DFT results

| formula | symmetry | case | functional | result | measured |
|---|---|---|---|---|---|
| Ga1 Li2 Pd1 | F-43m | - | DFT-r2SCAN | mean phonon frequency (Li) 347 cm-1; mean phonon frequency (Pd) 105 cm-1; mean phonon frequency (Ga) 135 cm-1 | - |
| C1 Ho2 N2 O2 | P-3m1 | holes | DFT-HSE06 | Seebeck coefficient at 300 K (doping 1e+18 per cm³) 720 μV/K; Seebeck coefficient at 300 K (doping 1e+19 per cm³) 522 μV/K; Seebeck coefficient at 300 K (doping 1e+20 per cm³) 324 μV/K; Seebeck coefficient at 300 K (doping 1e+21 per cm³) 129 μV/K | - |
| Ba1 Hf1 O6 Sr1 Zr1 | P2_1 | holes | r2SCAN+SOC | Seebeck coefficient at 300 K (doping 1e+18 per cm³) 772 μV/K; Seebeck coefficient at 300 K (doping 1e+19 per cm³) 574 μV/K; Seebeck coefficient at 300 K (doping 1e+20 per cm³) 376 μV/K; Seebeck coefficient at 300 K (doping 1e+21 per cm³) 182 μV/K | - |
| Cu3 Nb2 O8 | P-1 | at 300 K | DFT-r2SCAN | lattice thermal conductivity (a) 3.9 W/(m K); lattice thermal conductivity (b) 2.9 W/(m K); lattice thermal conductivity (c) 4.0 W/(m K) | thermal conductivity = 6.1 W/(m K) (polycrystal, 95% dense, 295 K, xenon flash) |
| Cd3 O4 Zn1 | Pmn2_1 | - | DFT-r2SCAN | energy above hull 62 meV/atom; cohesive energy 3.30 eV/atom; density 6.45 g/cm³ | - |
| bismuth octaborate | P-1 | holes | r2SCAN+SOC | Seebeck coefficient at 600 K (doping 1e+18 per cm³) 625 μV/K; Seebeck coefficient at 600 K (doping 1e+19 per cm³) 427 μV/K; Seebeck coefficient at 600 K (doping 1e+20 per cm³) 231 μV/K; Seebeck coefficient at 600 K (doping 1e+21 per cm³) 76 μV/K | - |
| Ge1 Mg2 P4 Sn1 | I-4 | Mg 2p3/2 core level | DFT-HSE06 | binding energy from the valence band top 48.85 eV | - |
| Ba1 F6 S1 | C2 | - | DFT-r2SCAN | refractive indices for light polarised (along b) 1.511; refractive indices for light polarised (at θ = 43° from z and φ = 180° from x) 1.535; refractive indices for light polarised (at θ = 47° from z and φ = 0° from x) 1.623 | - |
| Ag1 Bi1 S4 Zr1 | Imma | - | DFT-r2SCAN | volume 24.3 Å³ per atom | - |
| Au1 F5 Zn1 | P-1 | electrons | HSE06+SOC | Seebeck coefficient at 300 K (doping 1e+18 per cm³) -675 μV/K; Seebeck coefficient at 300 K (doping 1e+19 per cm³) -477 μV/K; Seebeck coefficient at 300 K (doping 1e+20 per cm³) -282 μV/K; Seebeck coefficient at 300 K (doping 1e+21 per cm³) -114 μV/K | - |
| gadolinium pyrosilicate | P4_12_12 | - | DFT-r2SCAN | net magnetic moment 0.00 μB per atom | - |
| F4 In1 Li1 | Pbcn | - | DFT-r2SCAN | mean phonon frequency (Li) 380 cm-1; mean phonon frequency (In) 178 cm-1; mean phonon frequency (F) 293 cm-1 | - |
| Ba1 N8 Si6 | Imm2 | at 300 K | DFT-r2SCAN | cubic forces at classical thermal displacements percent of harmonic 12; four phonon percent of heat carrying phonons scattering 6; tunnelling percent of conductivity 1 | - |
| Ca5Si2N6 | C2/m | - | DFT-r2SCAN | strongest infrared line 810 cm-1; strongest infrared line's intensity 1443 km/mol; total infrared intensity 13418 km/mol; highest polar longitudinal frequency 907 cm-1 | - |
| alpha-gallium oxyhydroxide | - | - | DFT-r2SCAN | strongest infrared line 3104 cm-1; strongest infrared line's intensity 1941 km/mol; total infrared intensity 4342 km/mol; highest polar longitudinal frequency 3243 cm-1 | - |
| rock-salt scandium nitride | Fm-3m | - | DFT-r2SCAN | mean phonon frequency (Sc) 284 cm-1; mean phonon frequency (N) 478 cm-1 | - |